First-principles data

Formula & Symmetry & Case & Functional & Remark & Result & expt. \\
\hline
Ge2SSe & Pmc21 & sheet, layer count 2 & HSE06@PBE & - & calculated minimum vertical band gap 1.844 eV & bulk Ge2SSe (alloy, Pnma): smallest direct gap = 1.38 eV (polarised absorption and photoreflectance) \\
zinc-blende ZnSe(110) & - & 10.0-Å-thick slab & DFT (PBEsol) & - & E_vac − E_CBM 3.88 eV & electron affinity = 4.12 eV ((110) face, photoemission ionisation energy minus band gap) \\
Sn2Si3CGe4 & Cm & - & DFT (PBE) & - & enthalpy of formation 0.25 eV/atom & - \\
Ge4SnSiN8 & P1 & - & DFT (LDA) & - & effective mass of electrons 0.21 m0 & - \\
TaSi2C3 & P3m1 & (11-20) surface, 7.9 Å film & DFT (PBEsol) & - & vacuum work function 4.29 eV & - \\
Mg6SiGe2 & Immm & - & DFT (PBE) & - & enthalpy of formation -0.23 eV/atom & - \\
CsPbI2Cl & P4/mmm & - & PET-OMAD-S (machine-learned potential) & - & incompressibility 18 GPa & - \\
Ti & Fm-3m & - & RPBE & - & electronic DOS in a window of about ±0.4 eV centered on the Fermi energy 1.747 states/eV per atom & - \\
AuCuFe2Bi2 & - & (001) film, ~8 Å thick, outermost Bi replaced by P & DFT (PBE) & - & ⟨dNN⟩ 2.696 Å; z_max − z_min of the atomic positions 3.851 Å; nearest-neighbour separation between a substitutional atom and the host film 2.728 Å & - \\
Na2ReBr6 & - & sheet & DFT (r2SCAN) & - & E_vac − E_CBM 4.91 eV & - \\
TiSi & Cmmm & (010) surface, 8.1 Å film & DFT (PBE) & doubtful: it includes the strain energy of another functional's geometry & E_surf 1.15 J/m2 & - \\
FeW & Pm-3m & - & EAM (force field) & - & volume per atom 13.5 Å^3/atom & - \\
Fe2Co3(001) & I4/mmm & 7.1-Å-thick slab & DFT (PBE) & - & E_surf 2.36 J/m2 & - \\
NiCu4Al5 & Cm & (010) surface, 4.1 Å film & DFT (r2SCAN) & - & calculated band gap 0.00 eV & - \\
Mo3IrO8 & R-3 & - & DFT (PBE) & - & a-axis length 7.055 Å; c-axis length 8.638 Å & - \\
Na3WMo2O6 & C2/m & - & DFT (PBE) & - & minimum atomic pair distance r_min 2.122 Å & - \\